* 4H-SiC, -1% biaxial strain in the (0001) plane: GFN1-xTB (tight binding) volume per atom 11.1 Å^3/atom; vs experimental value: unstrained SiC (R3m): volume = 10.33 Å³/atom (diffraction)
* WTe<sub>2</sub>, sheet: PBE avg. NN distance r<sub>NN</sub> 2.736 Å, thickness d from the bottommost to the topmost atom 3.626 Å, cell length a 3.548 Å, average distance from the Te site to its 3 nearest neighbors 2.736 Å
* NbTaN<sub>2</sub> (P321), -1.5% uniaxial strain along [1-100]: PBEsol volume per atom 11.2 Å^3/atom
* Hg<sub>2</sub>SSe (P3m1): PET-OMAD-S (machine-learned potential) elastic stiffness coefficient c<sub>44</sub> 11.59 GPa, Hill-averaged Poisson ratio 0.384, speed of sound (longitudinal, polycrystalline) 3.012 km/s, transverse elastic wave velocity in the polycrystal 1.308 km/s, Debye temperature Θ<sub>D</sub> from the average sound velocity 146.6 K
* β-quartz SiO<sub>2</sub>: LAK volume per atom 13.6 Å^3/atom; vs experimental value: volume = 13.23 Å³/atom (diffraction)
* ZrP (Fm-3m): PBE near-Fermi-level density of states (DOS, window half-width ≈ 0.2 eV) 0.459 states/eV per atom, avg. Fermi velocity v<sub>F</sub> 7.840 10⁵ m/s, Voigt–Reuss–Hill shear modulus 80.65 GPa, polycrystalline Young's modulus (Hill) 203.0 GPa, elastic stiffness coefficient c<sub>11</sub> 346.2 GPa, elastic stiffness coefficient c<sub>12</sub> 36.91 GPa
* Ga<sub>3</sub>N<sub>2</sub>As (P3m1): LDA (remark: doubtful: it includes the strain energy of another functional's geometry) E<sub>form</sub> -0.32 eV/atom
* Pb<sub>3</sub>STe<sub>2</sub> (P-3m1): WC volume per atom 31.1 Å^3/atom
* NiCo<sub>3</sub>Si<sub>4</sub> (R3): SevenNet-l3i5 (machine-learned potential) volume per atom 11.0 Å^3/atom
* Sc3In2Ga3 (P-6m2), +2% uniaxial strain along [0001], other dimensions held: CHGNet 0.3.0 (machine-learned potential) strain energy E<sub>s</sub> 2.657 meV/atom, σ (uniaxial, tension positive) 1.864 GPa
* NbTiPb<sub>2</sub>O<sub>6</sub> (P4/mmm): r2SCAN (remark: doubtful) net magnetic moment μ 0.08 Bohr magnetons per atom
* strontium hafnium nickel silicide (SrHfNi4Si4) (C2/m, No. 12), -3% isotropic strain within the (010) plane: PBEsol theoretical VBM–CBM gap 0.00 eV